First-principles data

* NaTl2Bi (P42/mmc): r²SCAN cell volume per atom 30.0 Å³/atom
* K$_{2}$LiBN$_{2}$ (I4/mmm): r²SCAN cell volume per atom 17.6 Å³/atom
* KNb$_{2}$Se$_{4}$ (Pnnm): r2SCAN+rVV10 cell volume per atom 25.3 Å³/atom
* Y$_{2}$InAs (Cmcm): r²SCAN cell volume per atom 26.5 Å³/atom
* tin(II) selenide (P6$_{3}$mc): r2SCAN+rVV10 cell volume per atom 29.2 Å³/atom; vs measured: SnSe (Fm-3m): volume = 27.27 Å³/atom (diffraction)
* lithium aluminum telluride (P3m1): r2SCAN+D3 cell volume per atom 29.0 Å³/atom
* sodium bisulfide (P2$_{1}$/m): r²SCAN cell volume per atom 17.0 Å³/atom
* Lu2CuSe3Br (P3m1): r2SCAN+rVV10 cell volume per atom 24.7 Å³/atom
* LiMgF$_{3}$ (Im$\bar{3}$): r²SCAN cell volume per atom 10.2 Å³/atom
* ilmenite-type calcium metaplumbate (R$\bar{3}$): r2SCANh cell volume per atom 14.3 Å³/atom
* chrisstanleyite (Ag$_{2}$Pd$_{3}$Se$_{4}$): r2SCAN+rVV10 cell volume per atom 19.1 Å³/atom
* RbLiAg$_{3}$Cl$_{5}$ (P1): HSE06 cell volume per atom 26.3 Å³/atom